Simulation summary

compound & space group & case & functional & bulk modulus [GPa] & lab value \\
\hline
CoSiV & F-43m, No. 216 & - & DFT-PBEsol & 209 & - \\
ScY2InO6 & R3 & - & MACE-MPA-0 (machine-learned potential) & 144 & - \\
Mn & Fm-3m, No. 225 & - & DFT (LDA) & 332 & Mn (I-43m): bulk modulus 131 GPa (powder, X-ray diffraction in a diamond anvil cell to 42 GPa) \\
CoPd$_2$Pt & Cm, No. 8 & - & EAM (force field) & 245 & - \\
Ge$_2$PbSn & Cm, No. 8 & - & PET-OMat-S (machine-learned potential) & 40 & - \\
Ag$_3$Al$_5$ & Amm2, No. 38 & - & PET-OMat-S (machine-learned potential) & 79 & - \\
InGaAsBi & Pmm2 & on the lattice of InGaAsSb & DFT-PBEsol & 60 & - \\
AuInSe$_2$ & P3m1, No. 156 & - & MACE-MPA-0 (machine-learned potential) & 29 & - \\
Al$_5$As$_3$GaP$_3$ & Cm, No. 8 & - & PET-OMat-S (machine-learned potential) & 73 & - \\
AlGaInN$_3$ & Imm2, No. 44 & - & DFT-PBE & 157 & - \\
Ba2Cu3As2O2 & I4/mmm & - & DFT-PBEsol & 70 & - \\
Co$_3$MoRu$_3$Ti & P4mm, No. 99 & - & MACE-MPA-0 (machine-learned potential) & 228 & - \\